Calculated properties

With DFT (PBE), we obtain for Y-site Mn in YF3 (yttrium trifluoride) in Pm-3m (1 in 8) an energy of substitution of 7.4 eV.
Calculations on the (001) face of epsilon-FeSi-type nickel monosilicide (6.7 Å film) with r2SCAN meta-GGA yield a mean density of states in a window of roughly ±0.2 eV centred on E_F of 0.353 states/eV per atom.
With r2SCAN meta-GGA, we obtain for the (11-20) surface of MgO2 in R-3m (7.9 Å film) (remark: doubtful: it includes the strain energy of another functional's geometry) a surface energy per unit area of 1.6 J/m^2.
Calculations on the (11-20) face of BeGePAs in R3m (3.8 Å film) with DFT (PBE) yield an IP of 5.6 eV.
Calculations on Al6P2As3Sb in Cm with HSE06@PBE yield a theoretical band gap of 1.8 eV.
Calculations on the (100) face of α-cadmium(II) sulfate in Pmn2_1 (13.1 Å film) with r2SCAN+D4 yield an IP of 8.0 eV.
Calculations on the (110) face of LiIn in Pm-3m (4.7 Å film) with DFT-LDA (remark: doubtful: it includes the strain energy of another functional's geometry) yield a surface energy per unit area of 0.6 J/m^2.
Calculations on Tl-site K in TlPF6 (thallium(I) hexafluorophosphate) in R-3m (1 in 4) with DFT (PBEsol) yield a unit-cell edge length a of 5.353 Å, a lattice parameter c of 14.53 Å, a mean dopant–neighbour distance over the 12 closest atoms of 3.050 Å and a volume change per atom of -1.587 %.
With PW91, we obtain for the (110) face of chalcopyrite copper indium diselenide (4.2 Å film) an IP of 5.3 eV. When CuInSe2 (I-42d) is measured, the ionisation energy is 5.65 eV (single crystal, (011) face, photoelectron spectroscopy).
With DFT (PBEsol), we obtain for the (010) face of FeTi2P2Cl2 in Cm (8.2 Å film) (remark: doubtful) an IP of 4.5 eV.
With DFT (PBE), we obtain for the (010) face of ordered Zr0.5Ti0.5S2 in P2_1/m (5.6 Å film) an IP of 6.1 eV.
Calculations on ordered Al0.5Ga0.5P in P-4m2 with DFT-LDA yield a G_VRH of 50.32 GPa, an E_VRH of 126.6 GPa, a maximum phonon frequency at Γ (simulation cell) of 447.2 1/cm, a ΔE_mix vs. F-43m GaP and F-43m AlP of 4.020 meV/atom, a VRH Poisson's ratio of 0.258 and an aggregate compressional wave velocity V_P of 6.854 km/s.